Computed values

Calculations on CuAu-ordered AlGaAs2 (space group P-4m2) (-1.5% biaxial strain in the (110) plane) with r2SCAN meta-GGA yield an average volume per atom of 22.4 Å³/atom.
Calculations on WReSe4 (space group P-6m2) (at 2 GPa) with PBE+D3(BJ) yield an average volume per atom of 18.9 Å³/atom.
With DFT (PBE), we obtain for Zn2SeTe (space group P3m1) an average volume per atom of 26.6 Å³/atom.
With GFN1-xTB (tight binding), we obtain for Co3NiSi8 (space group C2/m) an average volume per atom of 13.9 Å³/atom.
With DFT (PBEsol), we obtain for Ge6Si5C (space group P3m1) (-2.4% biaxial strain in the (11-20) plane) an average volume per atom of 19.1 Å³/atom.
Calculations on NaIn3 (space group Pm-3m) with PET-OMAD-S (machine-learned potential) yield an average volume per atom of 24.6 Å³/atom.
Calculations on Al2NP (space group R3m) (-0.5% [11-20] uniaxial strain) with PBE+D3(BJ) yield an average volume per atom of 14.8 Å³/atom.
With DFT (PBE), we obtain for ZrWCu6 (space group Pmm2) an average volume per atom of 13.7 Å³/atom.
With vdW-DF-C09, we obtain for TiMoN2 (space group P-6m2) an average volume per atom of 9.7 Å³/atom.
With DFT (PBEsol), we obtain for ZrNb5N6 (space group R32) (at 1.5 GPa) an average volume per atom of 10.6 Å³/atom.
Calculations on LaCuOS (space group P4/nmm) (-1.5% [110] uniaxial strain) with PET-MAD-S 1.6 (machine-learned potential) yield an average volume per atom of 16.7 Å³/atom. Experiment gives unstrained LaCuOS (P4/nmm) a volume of 17.00 Å³/atom (diffraction).
Calculations on hexagonal Li3P with DFT (PBEsol) yield an average volume per atom of 14.3 Å³/atom. Measurements on Li3P (P63/mmc) find a volume of 14.63 Å³/atom (167 K, diffraction).
Calculations on InGaN2 (space group P3m1) (+1.5% equibiaxial strain in (0001)) with MACE-MPA-0 (machine-learned potential) yield an average volume per atom of 14.2 Å³/atom.
With PBE+D3(BJ), we obtain for Nb2Mo2Se5Te3 (space group P3m1) an average volume per atom of 22.1 Å³/atom.
With r2SCAN meta-GGA, we obtain for Hf6O (space group P-31c) an average volume per atom of 19.4 Å³/atom.
Calculations on Sn3S2Se4 (space group P3m1) (+1.5% [1-100] uniaxial strain) with r2SCAN+D3(BJ) yield an average volume per atom of 25.3 Å³/atom.
With SCAN, we obtain for Mn3Ge (space group Pm-3m) (remark: doubtful) an average volume per atom of 12.3 Å³/atom.
Calculations on Si2CGe (space group P-4m2) with DFT (PBE) yield an average volume per atom of 15.3 Å³/atom.
With PET-OMat-S (machine-learned potential), we obtain for TiBi2AlO6 (space group R-3) (-1.2% biaxial strain in the (0001) plane) an average volume per atom of 11.7 Å³/atom.
With DFT (PBEsol), we obtain for W2Co (space group Fmmm) an average volume per atom of 13.7 Å³/atom.
With CHGNet 0.3.0+D3(BJ) (machine-learned potential), we obtain for InN an average volume per atom of 15.7 Å³/atom. In the lab, InN (P63mc) shows a volume of 15.39 Å³/atom (diffraction).
With PBE+D3, we obtain for AlN an average volume per atom of 10.5 Å³/atom. Measurements on it find a volume of 10.43 Å³/atom (diffraction).
With DFT (PBEsol), we obtain for ScInN2 (space group Cm) an average volume per atom of 11.9 Å³/atom.
With DFT (PBEsol), we obtain for Na2Br3 (space group R-3c) an average volume per atom of 27.9 Å³/atom.
With DFT (PBE), we obtain for LiCaMg2 (space group P4/mmm) (+1.2% equibiaxial strain in (001)) an average volume per atom of 26.3 Å³/atom.
Calculations on ZnCdSn2O6 (space group Cm) with PET-OMat-S (machine-learned potential) yield an average volume per atom of 14.1 Å³/atom.
With PBE+U, we obtain for Gd3Co6Ge2 (space group Im-3m) an average volume per atom of 15.9 Å³/atom.
With DFT (PBEsol), we obtain for orthorhombic TiNiSi (+1.5% equibiaxial strain in (001)) an average volume per atom of 13.1 Å³/atom. In the lab, unstrained TiNiSi (Pnma) shows a volume of 13.19 Å³/atom (diffraction).
With r2SCAN meta-GGA, we obtain for cubic perovskite LiWO3 (space group Pm-3m) an average volume per atom of 11.5 Å³/atom.
Calculations on PtOS (space group P4/nmm) with PBE+D3(BJ) yield an average volume per atom of 12.6 Å³/atom.
Calculations on wurtzite MgTe with r2SCAN meta-GGA yield an average volume per atom of 33.7 Å³/atom. When it is measured, the volume is 32.42 Å³/atom (diffraction).
Calculations on Cu3Au-type TiPt3 (-1.2% equibiaxial strain in (001)) with DFT (PBEsol) yield an average volume per atom of 14.6 Å³/atom. In the lab, unstrained TiPt3 (Pm-3m) shows a volume of 14.80 Å³/atom (diffraction).